- orthorhombic ZrGe2O6 [C222, No. 21]: HSE03 computed Eg 5.64 eV
- (110) zinc-blende gallium phosphide surface [F-43m, No. 216], 15.4 Å film: HSE06@PBE electron affinity χ 3.99 eV; vs measured: electron affinity = 3.45 eV (single crystal, (110) face, cleaved surface, approximate preliminary value, photoemission)
- (010) monoclinic ordered In0.75Ga0.25As0.5Sb0.5 surface [Cm, No. 8], 11.0 Å film: HSE06 computed lowest direct band-gap energy E_dir 1.095 eV
- rhombohedral ordered CdSe0.5Te0.5 [R3m, No. 160], neutral Se-site vacancy, 28-atom cell, from the pure elements: PBE (remark: doubtful: it includes the strain energy of another functional's geometry) formation enthalpy 2.41 eV
- (11-20) hexagonal ordered Ta0.5Nb0.5C surface [P-6m2, No. 187], 7.4 Å film: r2SCAN ⟨dNN⟩ 2.081 Å, z_max − z_min of the slab's atomic positions 6.068 Å, shortest nearest-neighbor distance 2.007 Å
- HoBi [Fm-3m], (001) surface, 6.3 Å film: PBEsol ⟨dNN⟩ 3.161 Å, shortest nearest-neighbor distance 3.161 Å
- SiO2 [Pna21], (010) surface, 7.0 Å film: PBE computed lowest direct band-gap energy E_dir 3.658 eV; vs measured: bulk SiO2 (P42/mnm): optical gap = 8.75 eV (single crystal, 290 K, optical absorption threshold)
- trigonal ordered Ga0.5Al0.5As [P3m1, No. 156], Pb-on-Al substitution (site 3 of 3), 1 in 12: LDA substitution energy 2.00 eV
- monoclinic WTaSTe3 [Pm, No. 6]: PBEsol D_calc 9.073 g/cm³, ⟨dNN⟩ 2.645 Å, cell parameter a 6.211 Å, b 3.341 Å, conventional-cell β 92.03 deg, mean S–neighbor distance (3 nearest neighbors) 2.498 Å
- Ni3Sn [P63/mmc]: PET-MAD-S 1.6 (machine-learned potential) volume 12.5 Å³/atom; vs measured: volume = 12.89 Å³/atom (diffraction)
- chalcopyrite lithium indium telluride [I-42d, No. 122]: PBEsol single-crystal elastic constant C44 14.82 GPa, Poisson's ratio (Hill) 0.324, isotropic aggregate VP 2.867 km/s, transverse sound velocity vt of the polycrystalline aggregate 1.462 km/s, θD from the mean sound velocity 153.0 K
- (001) orthorhombic Ta2WSi6 surface [C222, No. 21], 19.6 Å film: PET-OMat-S (machine-learned potential) surface energy σ 1.90 J/m^2
- CdZn2STe2 [Cm], neutral Te vacancy (next to 1 Cd and 3 Zn), 36-atom cell: PBEsol computed largest Eg near the Fermi energy 1.044 eV, computed ε(lowest unoccupied) − ε(highest occupied) 1.044 eV
- CdZn2S2Se [Imm2]: revPBE (remark: doubtful: it includes the strain energy of another functional's geometry) formation energy per atom -0.70 eV atom⁻¹
- (100) tetragonal rutile vanadium dioxide surface, 11.3 Å film: RPBE near-Fermi-level density of states (DOS, window half-width ≈ 0.2 eV) 0.421 states/eV per atom, spin polarisation near the Fermi level 99.13 %, maximum atom-resolved spin moment 1.288 μB
- thortveitite-type indium disilicate: PBE+D3(BJ) (remark: doubtful: it includes the strain energy of another functional's geometry) formation energy per atom -2.24 eV atom⁻¹
- rhombohedral ordered SnS0.5Se0.5 [R-3m, No. 166], Sb-on-Se substitution, 1 in 7: PBE (remark: doubtful) substitution energy 1.14 eV
- orthorhombic Pt3Ge2 [Cmcm, No. 63]: PBEsol near-Fermi-level density of states (DOS, window half-width ≈ 0.4 eV) 0.381 states/eV per atom
- rhombohedral CdInAlO4 [R3m, No. 160], Ga-on-Al substitution, 1 in 4: HSE06@PBE computed largest Eg near the Fermi energy 2.325 eV, computed ε(lowest unoccupied) − ε(highest occupied) 2.325 eV
- monoclinic Ga3Se2S [Cm, No. 8], nanosheet, 2 layers: PBE+D3(BJ) computed lowest direct band-gap energy E_dir 1.709 eV
- monoclinic ordered Ga0.5Al0.25In0.25As0.25Sb0.75 [Cm, No. 8]: vdW-DF-cx formation energy per atom -0.15 eV atom⁻¹
- hexagonal Re7B3 [P6_3mc, No. 186], neutral Re self-interstitial, 40-atom cell, B-rich: PBEsol formation enthalpy 8.00 eV
- tetragonal ordered Ge0.25Si0.75 [P-4m2, No. 115], Co-on-Si substitution (next to 4 Si), 1 in 24: HSE06 computed ε(lowest unoccupied) − ε(highest occupied) 0.000 eV
- (10-10) 2H-silicon carbide surface [P6_3mc, No. 186], 10.7 Å film, hydrogen-capped: PBEsol computed Eg 2.58 eV; vs measured: bulk SiC (2H, P63mc): band gap = 3.2 eV